With Meep, on r²SCAN+rVV10, we obtain for SnGaTi₄ in P6̄m2 (gap: HSE06) a mask's difference in best focus between two pitches of 5.7 nm and a contrast of the mask's dense lines of 95.2 %.
With DFT-r2SCAN, we obtain for In₂RhGd in Cmcm a largest atomic moment of 7.11 μB, a magnetisation of 0.99 T, a size of the spin polarisation at Fermi level of 15 % and a lead of parallel spins over the best other order of 13 meV per magnetic atom.
Calculations on Ca₂CuP₂O₈ in C2/m with r²SCAN+U+rVV10 yield a largest atomic moment of 0.72 μB, a magnetisation of 0.00 T and a lead of parallel spins over the best other order of -12 meV per magnetic atom.
Calculations on LiZn2InS4 in I-42m with perturbation theory (r²SCAN) yield an electronic permittivity, as AMSET was given it of 5.1.
Calculations on AlTe in P6₃/mmc with Boltzmann equation in r²SCAN+rVV10 yield a share of the lattice thermal conductivity that is tunnelling between modes at 300 K by the Boltzmann equation in r2SCAN of 0.00 %, a ratio of the best direction's lattice thermal conductivity to the worst's at 300 K by the Boltzmann equation in r2SCAN of 13.74, a lattice thermal conductivity in its worst direction at 300 K by the Boltzmann equation in r2SCAN of 1.75 W/(m K), a mean width of the phonons, as a share of their frequency, at 300 K by the Boltzmann equation in r2SCAN of 0.50 % and a mean lattice thermal conductivity at 300 K by the Boltzmann equation in r2SCAN of 16.65 W/(m K).
With DFT-r2SCAN, we obtain for the (101̄4) surface of In₁₀MgO₁₆ in R3m (remark: may be polar) a surface energy of 1.34 J/m2.
With r²SCAN+rVV10, we obtain for Tm₂GeTe in R3̄m a formation energy of -1.37 eV/atom.
Calculations on Ni5InAs in P4/mmm with DFT-r2SCAN yield a width of the hyperbolic range of photon energy of 0.00 eV, a chroma C* of 8, a lightness L* of 82, a redness a* of 0.00, a yellowness b* of 8 and a least plasma energy over polarisations of 2.66 eV.
Calculations on the (13-3) surface of HgCd2Te3 in Cc with r²SCAN+rVV10 yield a surface energy of 0.33 J/m2.
Calculations on Ga₂CuSc₃ in P3̄m1 with DFT-r2SCAN yield a shear modulus of 44 GPa and a Young's modulus of 113 GPa.
Calculations on Ti₄Bi₄SrO₁₅ in Cmc2₁ with r²SCAN+rVV10 yield a bulk modulus of 97 GPa.
Calculations on ilmenite-type MgSnO3 in R-3 (gap: HSE06, wavelength: 589, thickness: 500) with DFT-r2SCAN yield a calculated Kane energy of the transition across the least direct gap of 7.73 eV.
With DFT-r2SCAN, we obtain for Y₂O₂Se in P3̄m1 a lattice thermal conductivity in its best direction at 300 K by the Boltzmann equation in r2SCAN of 15.75 W/(m K).
Calculations on ZnAg₂GeTe₄ in I4̄ with r²SCAN's bands fitted to HSE06's (with spin-orbit coupling) yield a band gap of the bands used, in HSE06 with spin-orbit coupling of 0.72 eV.
Calculations on α-ZrS₂O₈ with G₀W₀@r²SCAN (with r²SCAN's spin-orbit coupling added) yield a calculated least direct gap by G0W0 with spin-orbit coupling of 6.71 eV and a calculated excess of the least direct gap over the band gap by G0W0 with spin-orbit coupling of 0.01 eV.
Calculations on GaZnON in Pmc2₁ with DFT-r2SCAN yield a lattice thermal conductivity in its best direction at 300 K by the Boltzmann equation in r2SCAN of 43.30 W/(m K).
Calculations on Ag₂Mg₄Ca in I4/mmm with Meep, on r²SCAN yield a contrast of the mask's dense lines of 95.5 % and a mask's difference in best focus between two pitches of 19.9 nm.
Calculations on Ti₂Sc₂O₇ in C2/m with DFT-r2SCAN yield an electronic permittivity of 4.28, a lowest optical vibration at Γ of 102 cm⁻¹, a highest vibration at Γ, with the longitudinal shift of 1001 cm⁻¹ and a mean frequency of the polar vibrations of 295 cm⁻¹.
Calculations on Ti₇Al₂O₁₅ in C2/m with r²SCAN, with independent particles yield a film's extinction coefficient k at 365 nm of 0.15 and a film's refractive index n at 365 nm of 2.41.
With DFT-HSE06, we obtain for Mg₂TeSe in R3m a magnetic moment of 0.00 μB/atom.
Calculations on MgSbF₅ in C2/c with an optimally tuned hybrid with spin-orbit coupling yield a calculated band gap of 8.21 eV.
Calculations on the (101) surface of Na3RuH7 in P42/mnm with DFT-r2SCAN yield an ionization potential of 4.19 eV.
With r²SCAN+rVV10, we obtain for hexagonal K₂GeF₆ in P6₃mc a formation energy of -3.04 eV/atom. As measured, K2GeF6 (P-3m1) has a formation enthalpy of -2603 kJ/mol (at 298 K, by solution calorimetry).
Calculations on the (001) surface of BaAs₈ in P1̄ with DFT-r2SCAN yield a surface energy of 0.47 J/m2.
With r²SCAN+rVV10, we obtain for rocksalt InTe a volume of 29.6 Å³/atom. As measured, InTe (Fm-3m) has a volume of 29.22 Å³/atom (diffraction).
Calculations on PdMgF₆ in R3̄ with DFT-r2SCAN yield a magnetic moment of 0.00 μB/atom.
With r²SCAN+U, we obtain for RuMn₂Ba₃O₉ in C2/m a density of 6.26 g/cm³ and an energy above competing phases of 19 meV/atom.
With DFT-r2SCAN, we obtain for the (112̄1) surface of Ti₂P in P6̄2m a surface energy of 1.87 J/m2.
With DFT-r2SCAN, we obtain for ZrHfGe₄ in Amm2 a bulk modulus of 119 GPa.
With DFT-r2SCAN, we obtain for the (110) surface of inverse spinel SnZn₂O₄ in Imma (remark: may be polar) a surface energy of 1.56 J/m2.
Calculations on Li2NiO3 in C2/m (temperature: 600, carriers: holes, doping: 19) with r²SCAN+U yield a ratio of the best axis's peak power factor with holes at 600 K by AMSET to the worst axis's at that doping of 2.2, a peak figure of merit with holes at 600 K for an assumed lattice of 0.19, a holes' deformation potential of 1.0 eV, an electronic permittivity, as AMSET was given it of 6.6 and a static permittivity, as AMSET was given it of 15.8.
Calculations on PuGe3 in Pm-3m with DFT-r2SCAN yield a largest atomic moment of 4.86 μB, a magnetisation of 0.00 T, a size of the spin polarisation at Fermi level of 0.00 % and a lead of parallel spins over the best other order of -123 meV per magnetic atom.